{"compound": "Hf2Pt9Zn", "space_group": "P4/mmm", "system": "Sc substituting for Hf, 1 in 8", "method": "r²SCAN", "average DOS within approximately ±0.4 eV of the Fermi level [states/eV per atom]": 0.521}
{"compound": "Pd9AgSn2", "space_group": "P4/mmm", "system": "neutral C interstitial, 24-atom cell", "method": "r2SCAN+SOC", "average DOS within approximately ±0.4 eV of the Fermi level [states/eV per atom]": 0.480}
{"compound": "W₂NbC₃", "space_group": "P6̄m2", "system": "substitutional nitrogen on the carbon site (N(C)) (next to 6 W), site fraction 1/12", "method": "N12", "average DOS within approximately ±0.4 eV of the Fermi level [states/eV per atom]": 0.306}
{"compound": "Sr₂N₂Cl", "space_group": "C2/c", "method": "SG4", "average DOS within approximately ±0.4 eV of the Fermi level [states/eV per atom]": 0.400}
{"compound": "InWTi₂", "space_group": "P4/mmm", "system": "neutral indium vacancy defect (Vac(In)), 32-site supercell", "method": "r²SCAN", "average DOS within approximately ±0.4 eV of the Fermi level [states/eV per atom]": 0.680}
{"compound": "Nb2W2S7Se", "space_group": "P3m1", "method": "rev-vdW-DF2", "average DOS within approximately ±0.4 eV of the Fermi level [states/eV per atom]": 0.383}
{"compound": "Sc5Te3", "space_group": "P63/mcm", "system": "Mo substituting for Sc (5-fold site), 1 in 20", "method": "SG4", "average DOS within approximately ±0.4 eV of the Fermi level [states/eV per atom]": 0.895}
{"compound": "Hf2RhAl3", "space_group": "R-3m", "system": "neutral Al vacancy, 24-atom cell", "method": "TASK", "average DOS within approximately ±0.4 eV of the Fermi level [states/eV per atom]": 0.621}
{"compound": "L12 TiPd3", "space_group": "Pm-3m", "system": "W substituting for Ti, 1 in 8", "method": "HSE06", "average DOS within approximately ±0.4 eV of the Fermi level [states/eV per atom]": 0.672}
{"compound": "Nb₉Ta₇", "space_group": "Pm3̄m", "method": "HISS", "average DOS within approximately ±0.4 eV of the Fermi level [states/eV per atom]": 1.113}
{"compound": "Si₂CGe", "space_group": "Pmm2", "system": "neutral germanium vacancy defect (Vac(Ge)) (site 3 of 3), 48-site supercell", "method": "PBEsol", "average DOS within approximately ±0.4 eV of the Fermi level [states/eV per atom]": 0.169}
{"compound": "Cr₂W₈Nb₃TiTa₂", "space_group": "Pm", "method": "r²SCAN", "average DOS within approximately ±0.4 eV of the Fermi level [states/eV per atom]": 0.731, "formation energy referenced to the R3̄m phases of TaNb₂W₄Cr and TaTi₂W₄Cr [meV atom⁻¹]": -1.650}
{"compound": "PtPdCaGe₂", "space_group": "I4̄m2", "system": "neutral platinum vacancy defect (Vac(Pt)), 25-site supercell", "method": "r²SCAN", "average DOS within approximately ±0.4 eV of the Fermi level [states/eV per atom]": 0.472}
{"compound": "cubic Ti₂MgO₄", "system": "substitutional nickel on the titanium site (Ni(Ti)), 25% Ni doping", "method": "PBEsol", "average DOS within approximately ±0.4 eV of the Fermi level [states/eV per atom]": 0.480, "spin polarization near the Fermi level [%]": -3.54, "total spin moment ms of the cell [Bohr magnetons]": 3.01, "maximum local spin moment [Bohr magnetons]": 1.380}
{"compound": "Al₄Cu₃Ru", "space_group": "P4/mmm", "system": "neutral copper-on-ruthenium antisite (Cu(Ru)), 32-site supercell", "method": "r²SCAN", "average DOS within approximately ±0.4 eV of the Fermi level [states/eV per atom]": 0.274}
{"compound": "AgTeCl₆", "space_group": "Fm3̄m", "method": "r²SCAN", "average DOS within approximately ±0.4 eV of the Fermi level [states/eV per atom]": 0.141}
{"compound": "PbAgNa₂Cl₆", "space_group": "R3", "system": "substitutional fluorine on the chlorine site (F(Cl)) (site 2 of 2), site fraction 1/24", "method": "HSEsol", "remark": "doubtful: the cells may differ in a second way, such as a distortion that only some of them made, so their differences needn't come from the stated change", "average DOS within approximately ±0.4 eV of the Fermi level [states/eV per atom]": 0.167}
{"compound": "Al₅Rh₂", "space_group": "P6₃/mmc", "method": "OFR2", "average DOS within approximately ±0.4 eV of the Fermi level [states/eV per atom]": 0.171}
{"compound": "PdVNb₆", "space_group": "I4/mmm", "system": "substitutional tungsten on the vanadium site (W(V)), site fraction 1/4", "method": "WC", "average DOS within approximately ±0.4 eV of the Fermi level [states/eV per atom]": 1.004}
{"compound": "Ga4Al2N3AsP2", "space_group": "R3", "method": "r²SCAN", "average DOS within approximately ±0.4 eV of the Fermi level [states/eV per atom]": 0.067}
{"compound": "Mo₃WZr₂", "space_group": "R3̄m", "system": "substitutional titanium on the tungsten site (Ti(W)), site fraction 1/4", "method": "PBEsol", "average DOS within approximately ±0.4 eV of the Fermi level [states/eV per atom]": 0.668}
{"compound": "NbTa₅Hf₂C₈", "space_group": "R3m", "system": "substitutional zirconium on the hafnium site (Zr(Hf)) (site 2 of 2), 25% Zr doping", "method": "MS-B86bl", "average DOS within approximately ±0.4 eV of the Fermi level [states/eV per atom]": 0.279}
{"compound": "Fe₂Si", "space_group": "P3̄m1", "system": "substitutional aluminum on the iron site (Al(Fe)) (next to 3 Fe and 5 Si), site fraction 1/24", "method": "r²SCAN", "average DOS within approximately ±0.4 eV of the Fermi level [states/eV per atom]": 0.455, "spin polarization near the Fermi level [%]": 33.69, "total spin moment ms of the cell [Bohr magnetons]": 25.22, "maximum local spin moment [Bohr magnetons]": 2.826}
{"compound": "Sn₃Nb₁₀Ta₂As", "space_group": "Pmmm", "system": "substitutional antimony on the tin site (Sb(Sn)) (next to 12 Nb), site fraction 1/6", "method": "HSE06", "average DOS within approximately ±0.4 eV of the Fermi level [states/eV per atom]": 0.726}
{"compound": "AuCuO₂", "space_group": "I4₁22", "system": "substitutional lead on the gold site (Pb(Au)), site fraction 1/8", "method": "r2SCAN+SOC", "average DOS within approximately ±0.4 eV of the Fermi level [states/eV per atom]": 0.422}
{"compound": "η-Mn3N2", "space_group": "I4/mmm", "method": "r²SCAN", "remark": "not the ground state", "average DOS within approximately ±0.4 eV of the Fermi level [states/eV per atom]": 0.443, "spin polarization near the Fermi level [%]": 9.23, "maximum local spin moment [Bohr magnetons]": 3.364, "experiment": "ordered moment 3.4 μB (for Mn, 11 K, neutron powder diffraction)"}
{"compound": "InZn₄Ag", "space_group": "F4̄3m", "system": "substitutional cadmium on the zinc site (Cd(Zn)), site fraction 1/16", "method": "HSE06", "remark": "doubtful", "average DOS within approximately ±0.4 eV of the Fermi level [states/eV per atom]": 0.229}
{"compound": "CuCo₇Ta₃Ti", "space_group": "P3m1", "system": "substitutional iron on the cobalt site (Fe(Co)) (next to 6 Co), site fraction 1/21", "method": "r²SCAN", "remark": "doubtful", "average DOS within approximately ±0.4 eV of the Fermi level [states/eV per atom]": 1.071, "spin polarization near the Fermi level [%]": -9.60, "total spin moment ms of the cell [Bohr magnetons]": 31.02, "maximum local spin moment [Bohr magnetons]": 2.570}
{"compound": "AlTi₄SiN₂", "space_group": "P6̄m2", "system": "neutral nitrogen-on-silicon antisite (N(Si)), 32-site supercell", "method": "PBEsol", "average DOS within approximately ±0.4 eV of the Fermi level [states/eV per atom]": 0.436}
{"compound": "RuMo₄Ti₃N₈", "space_group": "Cm", "system": "neutral titanium vacancy defect (Vac(Ti)) (site 2 of 3), 32-site supercell", "method": "AM05", "average DOS within approximately ±0.4 eV of the Fermi level [states/eV per atom]": 0.354}
{"compound": "AuPd₁₄Mn", "space_group": "P4/mmm", "system": "substitutional nickel on the palladium site (Ni(Pd)) (site 3 of 5), site fraction 1/28", "method": "HSE12s", "average DOS within approximately ±0.4 eV of the Fermi level [states/eV per atom]": 0.410, "spin polarization near the Fermi level [%]": -55.29, "total spin moment ms of the cell [Bohr magnetons]": 19.73, "maximum local spin moment [Bohr magnetons]": 4.581}
{"compound": "Sc₄AsSb₂Bi", "space_group": "P2/m", "system": "neutral arsenic-on-bismuth antisite (As(Bi)), 32-site supercell", "method": "PBEsol", "average DOS within approximately ±0.4 eV of the Fermi level [states/eV per atom]": 0.227}